NiO6Si2Zn [C2/c, monoclinic]
functional: PBE
formation energy: -2.06 eV/atom

beta-Mn2O7V2 [C2/m, monoclinic]
functional: PBE0
largest spin moment on one atom: 4.477 μB
observed: Mn2O7V2 (alpha, triclinic, P-1): ordered moment = 5.19 μB (single crystal, for Mn, 4 K, single-crystal neutron diffraction refinement)

HfN3NbZr [P3m1, trigonal]
functional: PET-OMat-S (machine-learned potential)
volume: 11.6 Å³/atom

Cd3S2Se [P3m1, trigonal], -2% equibiaxial strain in (0001)
functional: GW (G₀W₀@PBE)
computed smallest direct gap: 1.222 eV

ZrVN2 [P4/mmm]
functional: PBEsol
remark: doubtful
magnetic moment: 0.14 μB/atom

BrClCr2Na6O8 [P4mm, tetragonal]
functional: PET-OMat-S (machine-learned potential)
shear modulus (Hill average): 17.57 GPa
Young's modulus (Hill average): 44.41 GPa
elastic constant C11: 60.35 GPa
elastic constant C12: 18.70 GPa
elastic constant C13: 16.03 GPa
elastic constant C33: 59.80 GPa

hexagonal O3Y2 [P-3m1, trigonal]
functional: PBE+SOC
computed band gap: 4.24 eV
observed: O3Y2 (Ia-3): band gap = 5.5 eV

CoCuNb2 [P4/mmm, tetragonal], under uniaxial strain of -3% in the [110] direction
functional: PBE
density of states within about 0.4 eV of the Fermi level: 0.955 states/eV per atom
largest spin moment on one atom: 0.659 μB
energy relative to the unstrained cell: 1.445 meV/atom
uniaxial stress, positive in tension: -1.067 GPa

GaInSb2 [P3m1, trigonal], +1% equibiaxial strain in (0001)
functional: PBEsol
volume: 31.8 Å³/atom

BaSrTi2O6 [I4mm], +2% biaxial strain in the (100) plane, other dimensions held
functional: rigid-ion Morse (force field)
remark: doubtful
energy relative to the unstrained cell: 11.84 meV/atom
mean in-plane stress, positive in tension: 7.256 GPa

Br5CaClGe, two-dimensional (2D) nanosheet
functional: LDA
ionization potential: 7.46 eV

Cd2PtZn [P4/mmm]
functional: SevenNet-l3i5 (machine-learned potential)
formation energy: -0.18 eV/atom

Si5Sn3 [R3m, rhombohedral], -1% equibiaxial strain in (0001)
functional: PET-OMat-S (machine-learned potential)
volume: 25.5 Å³/atom

KCuTiN2 [P-4m2], +0.5% biaxial strain in the (001) plane
functional: PBE0
computed band gap: 2.72 eV

KHTa2O6 [R3]
functional: PBE
remark: doubtful
hole mass (harmonic mean over directions): 2.232 m_e

In2KP2Y [Pmm2, orthorhombic], 3 GPa
functional: PET-OMat-S (machine-learned potential)
volume: 25.4 Å³/atom

AlGa3O6 [Cm, monoclinic], -3% equibiaxial strain in (001)
functional: LDA
volume: 9.6 Å³/atom

β-Co, spin-unpolarized
functional: SCAN
density of states within about 0.4 eV of the Fermi level: 1.883 states/eV per atom
energy relative to the ferromagnetic start: 505.9 meV per Co atom

As2Ga2In3Sb3 [Cm, monoclinic], under uniaxial strain of -1.5% in the [100] direction
functional: PBEsol
volume: 29.2 Å³/atom

WCr3O8 [Pm]
functional: r2SCAN
density of states within about 0.4 eV of the Fermi level: 0.278 states/eV per atom
spin polarisation near the Fermi level: 75.12 %
largest spin moment on one atom: 2.236 μB

zinc-blende AlAs [F-43m], on the lattice of GaAs
functional: PET-OMat-S (machine-learned potential)
remark: without LO-TO splitting
highest zone-center phonon: 343 cm-1
observed: unstrained AlAs (zinc blende, F-43m): highest zone-centre phonon = 363 cm⁻¹ (Raman)

Cu3In2O6Sc [C2/m, monoclinic], +1.6% equibiaxial strain in (001)
functional: PBEsol
energy relative to the unstrained cell: 3.450 meV/atom
mean in-plane stress, positive in tension: 2.787 GPa

Hf3SSe5, two-dimensional (2D) nanosheet, ε_biax = +1.6% in plane
functional: HSE06@PBE
electron affinity: 4.51 eV

InN [F-43m, cubic]
functional: r²SCAN+D4
shear modulus (Hill average): 54.86 GPa
Young's modulus (Hill average): 145.7 GPa
elastic constant C11: 179.2 GPa
elastic constant C12: 122.5 GPa
elastic constant C44: 85.25 GPa